Simulation summary

CsLi2Cl3 (No. 115), on the lattice of CsLi2Br3
functional: DFT (PBEsol)
isotropic shear modulus μ (Hill approximation): 6.79 GPa
Young's modulus (Voigt–Reuss–Hill average): 16.48 GPa
C11: 23.25 GPa
C12: 0.20 GPa
C13: 5.47 GPa

ZnLa2MnO6 (No. 148)
functional: DFT (r2SCAN)
isotropic shear modulus μ (Hill approximation): 66.40 GPa
Young's modulus (Voigt–Reuss–Hill average): 176.9 GPa
C11: 270.6 GPa
C12: 145.4 GPa
C13: 113.6 GPa
C33: 294.4 GPa

MgGa2SiN4 (No. 121)
functional: SevenNet-0 (machine-learned potential)
isotropic shear modulus μ (Hill approximation): 89.23 GPa
Young's modulus (Voigt–Reuss–Hill average): 229.2 GPa
C11: 258.8 GPa
C12: 135.6 GPa
C13: 146.6 GPa
C33: 220.7 GPa

C10F22 (No. 2)
functional: r2SCAN+D3(BJ)
isotropic shear modulus μ (Hill approximation): 4.85 GPa
Young's modulus (Voigt–Reuss–Hill average): 12.70 GPa
Poisson's ratio (Voigt–Reuss–Hill average): 0.309

VPt3 (Pm-3m)
functional: MACE-MPA-0 (machine-learned potential)
isotropic shear modulus μ (Hill approximation): 116.2 GPa
Young's modulus (Voigt–Reuss–Hill average): 302.9 GPa
C11: 374.3 GPa
C12: 197.2 GPa
C44: 139.4 GPa
Poisson's ratio (Voigt–Reuss–Hill average): 0.303

BaMoBiO6 (P312)
functional: PET-OMat-S (machine-learned potential)
isotropic shear modulus μ (Hill approximation): 24.83 GPa
Young's modulus (Voigt–Reuss–Hill average): 66.70 GPa
C11: 142.9 GPa
C12: 93.40 GPa
C13: 41.03 GPa
C33: 71.59 GPa

PbZrN2 (No. 166)
functional: DFT (PBEsol)
isotropic shear modulus μ (Hill approximation): 97.78 GPa
Young's modulus (Voigt–Reuss–Hill average): 243.7 GPa
C11: 311.9 GPa
C12: 83.56 GPa
C13: 82.30 GPa

Mg3STe2 (Imm2)
functional: PET-OMAD-S (machine-learned potential)
isotropic shear modulus μ (Hill approximation): 13.51 GPa
Young's modulus (Voigt–Reuss–Hill average): 36.38 GPa
Poisson's ratio (Voigt–Reuss–Hill average): 0.347
polycrystalline longitudinal sound velocity: 4.111 km/s
aggregate shear-wave velocity V_S: 1.991 km/s
Θ_D (elastic): 216.2 K

KInAs (C2/m), on the lattice of RbInAs
functional: DFT (PBEsol)
isotropic shear modulus μ (Hill approximation): 11.36 GPa
Young's modulus (Voigt–Reuss–Hill average): 28.15 GPa
Poisson's ratio (Voigt–Reuss–Hill average): 0.239
polycrystalline longitudinal sound velocity: 2.914 km/s
aggregate shear-wave velocity V_S: 1.706 km/s

ZrTa3O6 (No. 148)
functional: MACE-MPA-0 (machine-learned potential)
isotropic shear modulus μ (Hill approximation): 45.43 GPa
Young's modulus (Voigt–Reuss–Hill average): 121.7 GPa
C11: 174.1 GPa
C12: 92.59 GPa
C13: 102.4 GPa
C33: 198.2 GPa

CaOF (No. 12)
functional: DFT (PBEsol)
isotropic shear modulus μ (Hill approximation): 43.94 GPa
Young's modulus (Voigt–Reuss–Hill average): 114.1 GPa
Poisson's ratio (Voigt–Reuss–Hill average): 0.299
polycrystalline longitudinal sound velocity: 6.876 km/s
aggregate shear-wave velocity V_S: 3.684 km/s

LiNaBi2Te4 (Imma), Imma order with 62% unlike pairs
functional: SevenNet-l3i5 (machine-learned potential)
isotropic shear modulus μ (Hill approximation): 14.30 GPa
Young's modulus (Voigt–Reuss–Hill average): 37.07 GPa
ω_max(Γ) of the simulation cell: 160.4 cm-1
energy relative to the P2/m ordering: 49.13 meV atom⁻¹
Poisson's ratio (Voigt–Reuss–Hill average): 0.296
polycrystalline longitudinal sound velocity: 2.789 km/s

Nb2CoCu (No. 139)
functional: PET-OMat-S (machine-learned potential)
isotropic shear modulus μ (Hill approximation): 33.93 GPa
Young's modulus (Voigt–Reuss–Hill average): 95.62 GPa
C11: 189.4 GPa
C12: 182.4 GPa
C13: 156.6 GPa
C33: 209.4 GPa

Ir4In3Sn3 (P2/m)
functional: PET-MAD-S 1.6 (machine-learned potential)
isotropic shear modulus μ (Hill approximation): 50.16 GPa
Young's modulus (Voigt–Reuss–Hill average): 133.7 GPa
Poisson's ratio (Voigt–Reuss–Hill average): 0.333
polycrystalline longitudinal sound velocity: 3.995 km/s
aggregate shear-wave velocity V_S: 2.000 km/s
Θ_D (elastic): 248.3 K

CdHgTe2 (No. 123)
functional: MACE-MPA-0 (machine-learned potential)
isotropic shear modulus μ (Hill approximation): 15.90 GPa
Young's modulus (Voigt–Reuss–Hill average): 42.41 GPa
C11: 63.16 GPa
C12: 35.91 GPa
C13: 28.85 GPa
C33: 68.77 GPa

antifluorite dimagnesium germanide, on the lattice of Mg2Si
functional: PET-OMat-S (machine-learned potential)
isotropic shear modulus μ (Hill approximation): 40.36 GPa
Young's modulus (Voigt–Reuss–Hill average): 98.27 GPa
C11: 114.1 GPa
C12: 29.93 GPa
C44: 39.26 GPa
Poisson's ratio (Voigt–Reuss–Hill average): 0.217
experimental value: unstrained Mg2Ge (Fm-3m): shear modulus = 46.9 GPa (single crystal, isotropic average of measured single-crystal elastic constants), C11 = 117.9 GPa (sound velocities), C12 = 23 GPa, C44 = 47 GPa (single crystal, 298 K, adiabatic)

Sc3RhPd2Ga3 (No. 189)
functional: PET-OMAD-S (machine-learned potential)
isotropic shear modulus μ (Hill approximation): 43.39 GPa
Young's modulus (Voigt–Reuss–Hill average): 115.4 GPa
C11: 189.1 GPa
C12: 95.23 GPa
C13: 95.30 GPa
C33: 112.1 GPa

RuInF6 (No. 166)
functional: DFT (r2SCAN)
remark: not the ground state
isotropic shear modulus μ (Hill approximation): 7.40 GPa
Young's modulus (Voigt–Reuss–Hill average): 18.95 GPa
C11: 28.98 GPa
C12: 15.84 GPa
C13: 2.89 GPa
C33: 29.57 GPa

Ag7Cd (Fm-3m), on the lattice of Ag7In
functional: hybrid DFT (HSE06)
remark: doubtful
isotropic shear modulus μ (Hill approximation): 11.29 GPa
Young's modulus (Voigt–Reuss–Hill average): 32.37 GPa
C11: 84.59 GPa
C44: 27.18 GPa
Poisson's ratio (Voigt–Reuss–Hill average): 0.434
polycrystalline longitudinal sound velocity: 3.118 km/s

LiMnN (No. 31)
functional: SevenNet-0 (machine-learned potential)
remark: doubtful: it relaxed to a cell whose proportions differ from the given one's by over 8%
isotropic shear modulus μ (Hill approximation): 35.39 GPa
Young's modulus (Voigt–Reuss–Hill average): 94.54 GPa
Poisson's ratio (Voigt–Reuss–Hill average): 0.336
polycrystalline longitudinal sound velocity: 5.711 km/s
aggregate shear-wave velocity V_S: 2.841 km/s
Θ_D (elastic): 446.9 K

Ti2Pd2GeSi (No. 26)
functional: DFT (r2SCAN)
isotropic shear modulus μ (Hill approximation): 84.31 GPa
Young's modulus (Voigt–Reuss–Hill average): 217.1 GPa
Poisson's ratio (Voigt–Reuss–Hill average): 0.288
polycrystalline longitudinal sound velocity: 6.138 km/s
aggregate shear-wave velocity V_S: 3.351 km/s
Θ_D (elastic): 450.3 K

Sr2MgH6 (No. 164)
functional: DFT-LDA
isotropic shear modulus μ (Hill approximation): 43.24 GPa
Young's modulus (Voigt–Reuss–Hill average): 101.1 GPa
C11: 106.7 GPa
C12: 15.30 GPa
C13: 27.35 GPa

TiSn3S4Te4 (C2)
functional: PET-MAD-S 1.6 (machine-learned potential)
isotropic shear modulus μ (Hill approximation): 13.73 GPa
Young's modulus (Voigt–Reuss–Hill average): 36.59 GPa
Poisson's ratio (Voigt–Reuss–Hill average): 0.332
polycrystalline longitudinal sound velocity: 3.236 km/s
aggregate shear-wave velocity V_S: 1.623 km/s
Θ_D (elastic): 179.2 K

PtCuSn6 (R-3), on the lattice of PtAgSn6
functional: PET-OMAD-S (machine-learned potential)
isotropic shear modulus μ (Hill approximation): 7.42 GPa
Young's modulus (Voigt–Reuss–Hill average): 21.23 GPa
C11: 67.66 GPa
C12: 40.43 GPa
C13: 47.71 GPa
C33: 53.43 GPa

Hf6GeSi (No. 200)
functional: PET-OMAD-S (machine-learned potential)
isotropic shear modulus μ (Hill approximation): 52.42 GPa
Young's modulus (Voigt–Reuss–Hill average): 136.4 GPa
C11: 224.6 GPa
C12: 59.24 GPa
C44: 38.31 GPa
Poisson's ratio (Voigt–Reuss–Hill average): 0.301

hexagonal titanium diboride
functional: PET-OMat-S (machine-learned potential)
isotropic shear modulus μ (Hill approximation): 247.1 GPa
Young's modulus (Voigt–Reuss–Hill average): 556.4 GPa
C11: 631.6 GPa
C12: 76.53 GPa
C13: 98.97 GPa
C33: 442.1 GPa
experimental value: shear modulus = 259 GPa (ceramic, extrapolated to zero porosity), Young's modulus = 551 GPa (298 K), C11 = 690 GPa (single crystal), C12 = 56.5 GPa (single crystal, 300 K, rectangular parallelepiped resonance), C13 = 93 GPa (single crystal, dynamic resonance), C33 = 440 GPa (single crystal)

C2N2Se3 (No. 62)
functional: r2SCAN+D3(BJ)
isotropic shear modulus μ (Hill approximation): 6.46 GPa
Young's modulus (Voigt–Reuss–Hill average): 16.50 GPa
Poisson's ratio (Voigt–Reuss–Hill average): 0.276

TiSnS2Se2 (No. 164)
functional: r2SCAN+rVV10
isotropic shear modulus μ (Hill approximation): 21.70 GPa
Young's modulus (Voigt–Reuss–Hill average): 54.27 GPa
C11: 128.4 GPa
C12: 31.17 GPa
C13: 11.16 GPa

SrMg3SiN4 (No. 8)
functional: PET-OMat-S (machine-learned potential)
isotropic shear modulus μ (Hill approximation): 75.62 GPa
Young's modulus (Voigt–Reuss–Hill average): 184.3 GPa
Poisson's ratio (Voigt–Reuss–Hill average): 0.219
polycrystalline longitudinal sound velocity: 7.751 km/s
aggregate shear-wave velocity V_S: 4.651 km/s
Θ_D (elastic): 652.9 K

GaAlPSb (No. 26)
functional: DFT (PBEsol)
isotropic shear modulus μ (Hill approximation): 36.33 GPa
Young's modulus (Voigt–Reuss–Hill average): 92.02 GPa
Poisson's ratio (Voigt–Reuss–Hill average): 0.267
Vickers hardness predicted by an empirical model: 5.485 GPa
polycrystalline longitudinal sound velocity: 5.174 km/s

NiAl2S4 (No. 12)
functional: MACE-MPA-0 (machine-learned potential)
isotropic shear modulus μ (Hill approximation): 17.55 GPa
Young's modulus (Voigt–Reuss–Hill average): 48.90 GPa
Poisson's ratio (Voigt–Reuss–Hill average): 0.393
polycrystalline longitudinal sound velocity: 5.403 km/s
aggregate shear-wave velocity V_S: 2.266 km/s
Θ_D (elastic): 298.4 K

CsSnBiBr6 (No. 149)
functional: DFT (PBEsol)
isotropic shear modulus μ (Hill approximation): 2.35 GPa
Young's modulus (Voigt–Reuss–Hill average): 6.52 GPa
C11: 17.12 GPa
C12: 13.40 GPa
C13: 7.68 GPa